Simulation summary

KScSe2 (P-3m1, no. 164)
functional: N12-SX
calculated Eg (direct): 2.816 eV

(010)-oriented HgZn2SSe2 surface (Cm, no. 8), 4.0 Å film
functional: DFT-r2SCAN
calculated Eg (direct): 2.281 eV

(010)-oriented SnTaNbO6 surface (Cm, no. 8), 5.8 Å film
functional: DFT-HSE06
calculated Eg (direct): 3.978 eV

CdZn4S2Te3 (R3m), (11-20) surface, 8.3 Å film
functional: DFT-r2SCAN
calculated Eg (direct): 2.137 eV

InI2, slab cut parallel to the (001) plane, about 11 Å thick, with Cl for the outermost I
functional: HSE12
calculated Eg (direct): 3.063 eV

CdZn4Se4Te (R3m), (11-20) surface, 8.2 Å film
functional: HISS+SOC
calculated Eg (direct): 2.652 eV

YScO4 (Cm)
functional: DFT-HSE06
calculated Eg (direct): 5.608 eV

Cs2ThI6 (Fm-3m), (111) surface, 13.7 Å film
functional: DFT-HSE06
calculated Eg (direct): 4.163 eV

delafossite ScAgO2 (R-3m), (11-20) surface, 8.0 Å film
functional: DFT-HSE06
calculated Eg (direct): 3.670 eV

Mg2CdZnSe4 (Cm), (010) surface, 10.4 Å film
functional: r²SCAN+D3(BJ)
calculated Eg (direct): 2.630 eV

Nb2Sn3S10 (C2/m, no. 12), two-dimensional (2D) nanosheet, 2 layers
functional: DFT-r2SCAN
calculated Eg (direct): 0.339 eV

16H polytype of CdI2 (P63mc), sheet, 2 layers
functional: HSE12s
calculated Eg (direct): 3.618 eV
measured: CdI2 (4-layer polytype, P-3m1): smallest direct gap 3.6 eV (film, 150 nm, 295 K, optical absorption)